Calculated properties

the dysprosium nickel antimonide DyNiSb (space group F-43m) was studied in HSEsol (remark: 4f levels left out), where its theoretical minimum direct energy gap equals 1.60 eV.
Within HSE06, the magnesium chromium oxide MgCr2O4 (space group Fd-3m) is found to have a theoretical minimum direct energy gap of 4.76 eV. Experiment gives MgCr2O4 (Fd-3m) an optical gap of 1.95 eV (nanostructure, diffuse reflectance).
Within r²SCANh, the silver vanadium oxide Ag3VO4 (space group C2/c) is found to have a theoretical minimum direct energy gap of 2.28 eV.
the gadolinium scandium sulfide GdScS3 (space group Pnma) (r2SCAN-optimized structure) was studied in CAM-B3LYP, where its theoretical minimum direct energy gap equals 5.68 eV. Measurements on it find a band gap of 2.1 eV (optical band gap).
alpha-GeS (cell and ions relaxed in r2SCAN+rVV10) was studied in HSE06, where its theoretical minimum direct energy gap equals 1.70 eV. In experiments on it, the smallest direct gap is 1.7 eV (single crystal, 20 K, photoreflectance).
tetragonal BaWO4 (r2SCAN-optimized structure) was studied in G0W0 from r²SCAN, where its theoretical minimum direct energy gap equals 7.42 eV.
SrB4O7 (space group Pmn2_1) was studied in r²SCANh, where its theoretical minimum direct energy gap equals 9.38 eV.
Within an optimally tuned hybrid, Ba3Dy2P4S16 (space group Pbcn) (r2SCAN-optimized structure) (remark: 4f levels left out) is found to have a theoretical minimum direct energy gap of 4.26 eV.